Computed values

| crystal | symmetry | case | expt. | theory | remark | result |
|---|---|---|---|---|---|---|
| TiMo₂ | P-3m1 | - | - | MACE-MPA-0 (machine-learned potential) | - | G_VRH 73.55 GPa; E_Hill 197.6 GPa; elastic stiffness constant C11 304.0 GPa; elastic stiffness constant C12 154.3 GPa; elastic stiffness constant C13 173.8 GPa; elastic stiffness constant C33 280.0 GPa |
| CdSnSSe | P4/mmm | - | - | GGA-PBEsol | - | atomic volume 23.0 Å^3/atom |
| Zn₆Se₅Te | P3m1 | - | - | GGA-PBE | - | elastic stiffness constant C13 29.32 GPa; elastic stiffness constant C33 106.2 GPa; elastic stiffness constant C44 21.43 GPa; polycrystalline Poisson's ratio ν (Hill average) 0.293; polycrystalline longitudinal elastic wave velocity v_l 4.117 km/s; polycrystalline shear wave velocity 2.226 km/s |
| Pt₂Cu₃Al₅ | P4/mmm | - | - | revPBE | doubtful: it includes the strain energy of another functional's geometry | E_form -0.46 eV/atom |
| YCl₃ (yttrium chloride) | - | freestanding sheet, in-plane ε_xx = ε_yy = +0.75% | - | LDA (VWN) | - | conduction-band effective mass 2.31 m_0 |
| ZrSnSe₄ | Imma | +1% biaxial strain parallel to (100) | - | GGA-PBEsol | - | density of states N(E) averaged over approximately E_F ± 0.4 eV 0.302 states/eV per atom |
| Pb2TiRuO6 | Pmm2 | +0.8% biaxial strain in the (001) plane | - | GGA-PBE | - | maximum local spin moment 0.406 μ_B; energy difference ΔE with respect to the unstrained lattice 0.973 meV per atom; ⟨σ_∥⟩ (tension positive) 1.556 GPa |
| HgCdSTe | P3m1 | - | - | TASK | - | calculated E_g^dir 0.725 eV |
| Pb₂HfNbS₆ | Pmm2 | - | - | PET-OMat-S (machine-learned potential) | - | lowest optical-branch frequency at the BZ center (negative for an imaginary mode) 17.09 cm-1 |
| TaWMo2Si8 | Pmmm | +1.5% biaxial strain in the (100) plane | - | GGA-PBEsol | - | atomic volume 13.8 Å^3/atom |
| CoAl (cobalt aluminide) | P2₁3 | fixed CoSi cell | unstrained CoAl (Pm-3m): band gap = 0 eV (metallic, no gap) | LDA | - | calculated E_gap 0.00 eV |
| wurtzite ZnTe | P63mc | - | volume = 27.59 Å³/atom (diffraction) | r²SCAN+D3(BJ) | - | atomic volume 27.8 Å^3/atom |
| TiPt₂SeTe₅ | P3m1 | - | - | LDA | doubtful: it includes the strain energy of another functional's geometry | E_form -0.50 eV/atom |
| Hf₃Zr₃Al₂N₂ | Amm2 | +3.6% biaxial strain parallel to (100) | - | GGA-PBEsol | - | density of states N(E) averaged over approximately E_F ± 0.2 eV 0.540 states/eV per atom; energy difference ΔE with respect to the unstrained lattice 35.20 meV per atom; ⟨σ_∥⟩ (tension positive) 8.982 GPa |
| PbBr₂ (lead bromide) | P6₃mc | - | PbBr2 (Pnma): volume = 30.32 Å³/atom (diffraction) | LDA | - | atomic volume 32.6 Å^3/atom |
| ScIn₂P₂Sb | P-6m2 | - | - | LDA | - | atomic volume 27.8 Å^3/atom |
| Cs2Sn2Br3I3 | Cmmm | -1% uniaxial strain along [100] | - | GGA-PBEsol | - | atomic volume 42.0 Å^3/atom |
| A15 V₃Pb | - | - | volume = 15.04 Å³/atom (diffraction) | GGA-PBE | - | atomic volume 15.9 Å^3/atom |
| monoclinic ZrO2 | P21/c | +2% uniaxial strain along [001] | unstrained ZrO2 (P21/c): volume = 11.70 Å³/atom (diffraction) | rigid-ion Morse (force field) | - | atomic volume 11.9 Å^3/atom |
| ZnSnPBi | I2₁2₁2₁ | - | - | MACE-MPA-0+D3(BJ) (machine-learned potential) | doubtful: it relaxed to a cell whose proportions differ from the given one's by over 8% | atomic volume 27.5 Å^3/atom |
| Fe₂SSe | P4/nmm | -1.5% biaxial strain parallel to (001) | - | rev-vdW-DF2 | doubtful | calculated E_gap 0.00 eV |
| Ta₂CN | Cm | - | - | r²SCAN | - | atomic volume 11.1 Å^3/atom |
| cubic barium titanate | - | +2% biaxial strain parallel to (001) | unstrained BaTiO3 (Pm-3m): volume = 12.86 Å³/atom (diffraction) | GGA-PBE | - | atomic volume 13.4 Å^3/atom |
| ScPdSn | F-43m | - | - | r²SCAN | without LO-TO splitting | highest Γ-point phonon frequency 208 cm-1 |
| ZrWC₂ | P-6m2 | - | - | GGA-PBE | - | bulk elastic modulus 289 GPa |
| Ga₂TeSe | P-6m2 | under 3 GPa | - | PBE+D3(BJ) | - | volume change -7.702 % |
| SnSi₅Ge₆ | Pm | - | - | GGA-PBE | doubtful: the gap is so narrow that the bands may be inverted | conduction-band effective mass 0.14 m_0 |
| Mg₄TiSiO₈ | F-43m | - | - | GGA-PBEsol | - | static relative permittivity 8.9 |
| RuPtMn₂ | F-43m | - | - | WC | not the ground state; doubtful | density of states N(E) averaged over approximately E_F ± 0.2 eV 1.406 states/eV per atom; ⟨v_F⟩ 2.340 10⁵ m/s; spin polarisation in the vicinity of the Fermi level 12.40 %; maximum local spin moment 2.916 μ_B |
| Pt4SiGe3 | Pm | +3% biaxial strain in the (001) plane | - | PET-MAD-S 1.6 (machine-learned potential) | - | atomic volume 16.6 Å^3/atom |
| NbW3Se8 | P-6m2 | +2% biaxial strain in the (0001) plane | - | LDA | - | calculated E_gap 0.00 eV |
| TaWN₂ | Pmm2 | - | - | r²SCAN | without LO-TO splitting | highest Γ-point phonon frequency 603 cm-1 |